Task: estimate the r²SCAN result for wurtzite-derived beryllium silicon nitride.
Answer: a-axis lattice thermal conductivity at 300 K (r2SCAN, phonon BTE) 146.64 W m-1 K-1, b-axis lattice thermal conductivity at 300 K from the Boltzmann transport equation with r2SCAN 140.83 W m-1 K-1, r2SCAN BTE lattice thermal conductivity along c at 300 K 145.90 W m-1 K-1, thermal-conductivity-weighted median phonon mean free path at 300 K from r2SCAN BTE calculations 192.7 nm, isotopically pure average lattice thermal conductivity at 300 K (r2SCAN, BTE) 149.78 W m-1 K-1 and 4-phonon to total scattering rate ratio for heat-carrying modes (phonon BTE, r2SCAN, 300 K) 1.8 %

Task: estimate the r²SCAN result for the (10-17) O<sub>8</sub>PoTh<sub>3</sub> surface (R-3m).
Answer: surface formation energy 1.05 J/m2

Q: What does r²SCAN give for NdOs<sub>2</sub> Laves phase?
A: The spin polarization of the current (negative for minority spin) is 0.00 %, the smallest principal plasma frequency is 3.84 eV, the maximum plasma frequency over all directions is 3.90 eV, the ρλ product is 11.6 10⁻¹⁶ Ω m², the ρ × λ (best axis) is 10.8 10⁻¹⁶ Ω m² and the ρ<sub>0λ</sub> along the worst transport axis is 12.0 10⁻¹⁶ Ω m².

Task: estimate the r2SCAN+rVV10 result for Cd<sub>5</sub>Li<sub>2</sub>SiTe<sub>8</sub> (I-4m2).
Answer: compression modulus 32 GPa

Q: What does r2SCAN+rVV10 give for La<sub>2</sub>S<sub>5</sub>Sn (Pbam)?
A: The net spin moment is 0.00 μB per atom.

Task: estimate the r²SCAN result for CaPrNiAlO6 (R3).
Answer: density 5.80 g/cm³ and formation energy with respect to competing phases 42 meV/atom

Task: estimate the r²SCAN result for SmNiBN (P4/nmm).
Answer: E<sub>f</sub> -1.14 eV per atom

Q: What does r²SCAN give for SSeSi (I-42d)?
A: The volume is 48.8 A^3/atom.

Task: estimate the r²SCAN result for the (120) C<sub>2</sub>Mo<sub>3</sub> surface (Pmn2<sub>1</sub>).
Answer: work function 3.90 eV

Task: estimate the r²SCAN result for wurtzite AlP (P63mc).
Answer: compression modulus 90 GPa
In the lab, AlP (F-43m) shows a bulk modulus of 95 GPa.

Task: estimate the r²SCAN result for the (130) C<sub>2</sub>NNbTi<sub>2</sub> surface (Immm).
Answer: work function 3.40 eV

Task: estimate the r²SCAN result for CdSb-type zinc monoarsenide.
Answer: modulus of rigidity 44 GPa and Young's modulus E 111 GPa

Q: What does r2SCAN+U give for lithium metatitanate (Li<sub>2</sub>TiO<sub>3</sub>) (Fddd)?
A: The volume is 8.8 A^3/atom.
Measurements on Li2TiO3 (C2/c) find a volume of 8.86 Å³/atom (diffraction).

Task: estimate the r²SCAN result for As<sub>3</sub>Ga<sub>2</sub>I<sub>5</sub>Zn<sub>4</sub> (Pmm2).
Answer: net spin moment 0.00 μB per atom

Q: What does phonons alone in r2SCAN, at 300 K give for MgN<sub>3</sub>Zr<sub>2</sub> (Immm) (spin-orbit: if heavy)?
A: The intrinsic (phonon-limited) resistivity ρ at 300 K is 21.80 μΩ-cm and the r2SCAN electron mean free path at 300 K, including any spin-orbit correction is 7.6 nm.

Task: estimate the r²SCAN result for WAs2 (C2/m).
Answer: compression modulus 160 GPa